RbNa3SnO4 (I41/a): theory against experiment

Volume. Calculations give 16.98 Å³/atom with r2SCAN. In the lab it is 17.18 Å³/atom (diffraction).